Q: What does MACE-MPA-0+D3(BJ) (machine-learned potential) give for rhombohedral SSe5Sn3 in No. 146?
A: The formation energy from the elements is -0.4 eV per atom.

Q: What does DFT-r2SCAN give for cubic InLiRh2 in No. 225?
A: The lowest zone-centre optic mode frequency (negative when imaginary) is 144.0 1/cm.

Task: estimate the PET-OMat-S (machine-learned potential) result for rock salt indium arsenide in No. 225 (-2% biaxial strain in the (001) plane).
Answer: cell volume per atom 23 Å^3/atom
When unstrained InAs (F-43m) is measured, the volume is 27.79 Å³/atom (diffraction).

Task: estimate the DFT-r2SCAN result for orthorhombic BaPb3S4 in No. 65 (+1.6% uniaxial strain along [010]) (remark: without LO-TO splitting).
Answer: highest optical phonon frequency at Γ 249 1/cm